Simulation summary

PBE+U predicts that monoclinic EuNiAl₄ (P2₁/m, #11) has a net magnetization of 0.0 μB/atom.
PET-OMat-S (machine-learned potential) predicts that Pd2Si (Fm-3m) (remark: without LO-TO splitting) has a highest-frequency Γ mode without LO–TO splitting of 307 cm-1.
PBE+D3(BJ) predicts that BiSc3SeTe5 (Cm) has a theoretical density of 6.206 g cm⁻³, a mean distance to the closest neighbouring atom of 2.813 Å, a lattice constant a of 14.46 Å, a unit-cell parameter b of 3.919 Å, a c-axis length of 10.06 Å and a lattice angle β of the conventional cell of 95.73 °.
PET-OMat-S (machine-learned potential) predicts that trigonal BeZn₃S₄ (P3m1, #156) ((112̄0)-plane biaxial strain: +1%) has a strain energy per atom of 1.719 meV/atom and a mean biaxial stress (tension positive) of 1.445 GPa.
PW91 predicts that α-Mg (pressure: 3 GPa) (remark: doubtful) has a density of states within about 0.2 eV of the Fermi energy of 0.357 states/eV per atom.
PBE+U gives orthorhombic Ca₂MgV₂O₇ (Cmc2₁, #36) a lattice constant a of 18.95 Å, a unit-cell parameter b of 5.315 Å and a c-axis length of 5.499 Å.
Stillinger-Weber (force field) gives rhombohedral Zn₅Se₂Te₃ (R3m, #160) (remark: without LO-TO splitting) a highest-frequency Γ mode without LO–TO splitting of 312 cm-1.
SCAN gives rhombohedral MnO (R3̄m, #166) a me* of 0.33 m_e.
PBEsol predicts that rhombohedral MgZn₄S₅ (R3m, #160) has a me* of 0.18 m_e.
LDA (VWN) predicts that IrCo2Ag (P4/mmm) (on the lattice of TaCo2Ag) has a net magnetization of 1.1 μB/atom.
PET-OMAD-S (machine-learned potential) predicts that tetragonal WSiAs (P4/nmm, #129) has an elastic stiffness c44 of 102.1 GPa, a polycrystalline Poisson's ratio ν (Hill average) of 0.315, a longitudinal sound speed in the polycrystalline material of 5.150 km s⁻¹, a polycrystalline transverse sound velocity of 2.678 km s⁻¹ and a Debye temperature from elastic constants of 360.7 K.
PBE gives monoclinic W₂MoGeSi₅ (Cm, #8) (+1.5% uniaxial deformation along [001]) a lattice constant a of 8.578 Å, a unit-cell parameter b of 3.232 Å, a c-axis length of 9.889 Å, a theoretical density of 8.879 g cm⁻³, a mean distance to the closest neighbouring atom of 2.614 Å and a d_min(Ge–first shell) of 2.614 Å.
rev-vdW-DF2 gives 4H-SiC (initial space group P63mc) a volume per atom of 10 A^3/atom. Experimentally, SiC (R3m) has a volume of 10.35 Å³/atom (diffraction).
revPBE gives rhombohedral ScYO₃ (R3c, #161) (lattice parameters set to ScBiO₃ values) a theoretical Eg (direct) of 4.218 eV.
PBEsol+SOC predicts that trigonal AlBNSb (P3m1, #156) (pressure: 5 GPa) has a density of states within about 0.2 eV of the Fermi energy of 0.105 states/eV per atom.
rev-vdW-DF2 predicts that orthorhombic In₂ClI (Amm2, #38) has an E_form of -0.8 eV per atom.
PW91 gives monoclinic S (C2/m, #12) a density of states within about 0.2 eV of the Fermi energy of 0.284 states/eV per atom and a mean Fermi velocity ⟨vF⟩ of 5.435 10⁵ m/s.
PBE gives vacancy-ordered double perovskite Rb2TiCl6 (Fm-3m) a volume per atom of 30 A^3/atom. Experimentally, it has a volume of 27.13 Å³/atom (diffraction).
PBE gives orthorhombic Sr₂SnTiO₆ (Pmm2, #25) (remark: without LO-TO splitting) a highest-frequency Γ mode without LO–TO splitting of 731 cm-1.
PBE gives rhombohedral Hf₃Si₃N₈ (R3, #146) a G_VRH of 58.38 GPa, an E_VRH of 155.6 GPa, an elastic stiffness c11 of 205.7 GPa, an elastic stiffness c12 of 119.0 GPa and an elastic stiffness c13 of 99.85 GPa.
r2SCAN gives orthorhombic HfZr₂GeO₈ (Amm2, #38) (pressure: 4.5 GPa) a maximum distance from Zr to its first-shell neighbors of 2.051 Å and a ΔV/V of -2.454 %.
rSCAN predicts that HfV2O6 (C222) (spins ferromagnetic) has a net magnetization of 0.2 μB/atom.
r2SCAN gives tetragonal TiRuIrAl (P4mm, #99) ((110)-plane biaxial strain: +2.4%) a wavenumber of the lowest-lying optical phonon at the Brillouin zone centre (negative if imaginary) of 125.1 cm-1.
r2SCAN predicts that a 2D sheet of Sn₃S₅Se (remark: doubtful) has an electron affinity of 5.2 eV.
MACE-MPA-0 (machine-learned potential) gives Rb2PtH4 (I4/mmm) (on the lattice of K2PtH4) an elastic stiffness c44 of 8.67 GPa, a polycrystalline Poisson's ratio ν (Hill average) of 0.367, a longitudinal sound speed in the polycrystalline material of 2.853 km s⁻¹, a polycrystalline transverse sound velocity of 1.308 km s⁻¹ and a Debye temperature from elastic constants of 165.3 K.
PBE+D3(BJ) gives monoclinic In₃Ga₃S₂Se₄ (Cm, #8) ((001)-plane biaxial strain: -0.75%) a theoretical band-gap energy of 0.5 eV.
PBE predicts that orthorhombic Ta₂AsP (Imm2, #44) (remark: without LO-TO splitting) has a highest-frequency Γ mode without LO–TO splitting of 375 cm-1.
PBEsol gives wurtzite SiGe (P6₃mc, #186) a theoretical band-gap energy of 0.3 eV. Experiment gives Si0.5Ge0.5 (alloy, amorphous) an optical gap of 1.45 eV (film, hydrogenated a-Si,Ge:H, about 50 at.% Ge, glow discharge, Tauc plot).
HSE06@PBE gives Sn3Si2GeO12 (P2) a theoretical Eg (direct) of 3.673 eV.
PET-OMat-S (machine-learned potential) predicts that monoclinic PdPt₃Si₄ (Pm, #6) has a wavenumber of the lowest-lying optical phonon at the Brillouin zone centre (negative if imaginary) of 10.80 cm-1.
PET-OMat-S (machine-learned potential) predicts that orthorhombic W₂MoO₉ (Cmmm, #65) (remark: without LO-TO splitting) has a highest-frequency Γ mode without LO–TO splitting of 934 cm-1.
HSE06@PBE gives cubic BaSrZr₂O₆ (Fm3̄m, #225) a theoretical Eg (direct) of 5.159 eV.